{"formula": "WSn3S5Se3", "sg": "Cm", "case": "neutral W-on-Se antisite (site 2 of 3), 24-atom cell, from the pure elements", "xc": "r2SCAN+SOC", "remark": "doubtful: it includes the strain energy of another functional's geometry", "energy of formation [eV]": 3.86}
{"formula": "Al2HfSc4", "sg": "R-3m, no. 166", "case": "(0001)-oriented surface, film thickness 21.8 Å", "xc": "hybrid DFT (HSE06)", "remark": "doubtful: it includes the strain energy of another functional's geometry", "surface formation energy [J/m^2]": 1.30}
{"formula": "Pd2PtTi", "sg": "P4/mmm, no. 123", "xc": "r2SCAN+SOC", "remark": "doubtful: the average over energy may be far from the value at the Fermi level itself, and can even change the other way", "near-Fermi-level density of states (DOS, window half-width ≈ 0.4 eV) [states/eV per atom]": 0.618}
{"formula": "Sc3GaN4", "sg": "Cmmm", "case": "neutral Sc-on-Ga antisite, 32-atom cell", "xc": "hybrid DFT (HSE06)", "calculated maximum bandgap in the neighbourhood of the Fermi energy [eV]": 1.432, "calculated energy of the lowest unoccupied state relative to the highest occupied state [eV]": 1.432}
{"formula": "LiN4NbSc2", "sg": "Fmm2, no. 42", "xc": "hybrid DFT (HSE06)", "cell volume per atom [Å³/atom]": 10.8}
{"formula": "Ir2In5", "sg": "C2/c", "xc": "DFT-PBEsol", "Debye temperature derived from elastic moduli [K]": 210.7}
{"formula": "Ni6In2N", "sg": "Fm-3m", "case": "neutral In vacancy, 36-atom cell, from the pure elements", "xc": "DFT (LDA)", "remark": "doubtful: it includes the strain energy of another functional's geometry", "energy of formation [eV]": 2.57}
{"formula": "atokite (Pd3Sn)", "case": "palladium-site rhenium, 1-in-24 replacement", "xc": "SevenNet-0+D3(BJ) (machine-learned potential)", "substitution energy E_sub [eV]": 2.34}
{"formula": "Cu3ScY2", "sg": "P4/mmm, no. 123", "xc": "DFT-PBEsol", "remark": "without LO-TO splitting", "ω_max(Γ) [cm⁻¹]": 217}
{"formula": "ordered Ta0.125Nb0.875", "sg": "I4/mmm, no. 139", "case": "(100)-oriented surface, film thickness 9.2 Å", "xc": "hybrid DFT (HSE06)", "calculated bandgap [eV]": 0.00}
{"formula": "S3Se5TaW3", "sg": "P1, no. 1", "xc": "rVV10", "near-Fermi-level density of states (DOS, window half-width ≈ 0.4 eV) [states/eV per atom]": 0.330}
{"formula": "ordered In0.6Ga0.4P0.4As0.6", "sg": "Cm, no. 8", "xc": "DFT (r2SCAN)", "cell volume per atom [Å³/atom]": 25.1}
{"formula": "Ca2Ga2O5", "sg": "Ima2, no. 46", "case": "gallium-site aluminum (6-fold site), 1-in-8 replacement", "xc": "DFT-PBEsol", "calculated maximum bandgap in the neighbourhood of the Fermi energy [eV]": 2.576, "calculated energy of the lowest unoccupied state relative to the highest occupied state [eV]": 2.576}
{"formula": "HfMgPt2Sb2", "sg": "I-42d, no. 122", "case": "(110)-oriented surface, film thickness 6.7 Å", "xc": "HISS", "calculated bandgap [eV]": 0.17}
{"formula": "BCuSSe", "sg": "Cc, no. 9", "case": "(010)-oriented surface, film thickness 10.8 Å", "xc": "hybrid DFT (HSE06)", "E_vac − E_CBM [eV]": 3.64}
{"formula": "ZrNi2Sn", "sg": "P63/mmc", "xc": "HSEsol", "near-Fermi-level density of states (DOS, window half-width ≈ 0.2 eV) [states/eV per atom]": 0.522}
{"formula": "Cr3Au5", "sg": "Cmmm", "case": "Cu substituting for Cr (8-fold site), 16.7% Cu", "xc": "BLYP", "remark": "not the ground state", "near-Fermi-level density of states (DOS, window half-width ≈ 0.4 eV) [states/eV per atom]": 0.664, "spin polarization P close to the Fermi level [%]": 40.23, "net spin magnetisation per cell [μB]": 20.45, "maximum site-projected spin moment [μB]": 3.726}
{"formula": "F8Ga2Ti", "sg": "C2/m, no. 12", "case": "(010)-oriented surface, film thickness 10.3 Å", "xc": "HISS+SOC", "valence band maximum below the vacuum level [eV]": 7.94}
{"formula": "fergusonite yttrium tantalate", "sg": "C2/c, no. 15", "xc": "vdW-DF-cx", "calculated bandgap [eV]": 3.97, "lab value": "optical gap 5.0 eV (single crystal, absorption edge from Tauc plots of polarized transmittance)"}
{"formula": "CInNZr3", "sg": "P-3m1, no. 164", "case": "neutral missing zirconium atom (next to 3 C), supercell size: 36 atoms, reference: pure elements", "xc": "DFT (r2SCAN)", "energy of formation [eV]": 5.31}
{"formula": "AuGaS2", "sg": "Cc, no. 9", "case": "(010)-oriented surface, film thickness 12.6 Å", "xc": "HISS", "E_vac − E_CBM [eV]": 3.78}
{"formula": "GeNTi2", "sg": "R-3m, no. 166", "xc": "r2SCAN+SOC", "near-Fermi-level density of states (DOS, window half-width ≈ 0.2 eV) [states/eV per atom]": 0.614, "Fermi velocity averaged over the Fermi surface [10⁵ m/s]": 4.140}
{"formula": "Ge3Si3Sn", "sg": "Cm, no. 8", "case": "silicon-site phosphorus (site 5 of 6), 1-in-18 replacement", "xc": "hybrid DFT (HSE06)", "calculated energy of the lowest unoccupied state relative to the highest occupied state [eV]": 0.000}
{"formula": "ClCs3F2", "sg": "P-3m1, no. 164", "case": "(10-10)-oriented surface, film thickness 11.4 Å", "xc": "DFT (r2SCAN)", "E_vac − E_CBM [eV]": 0.85}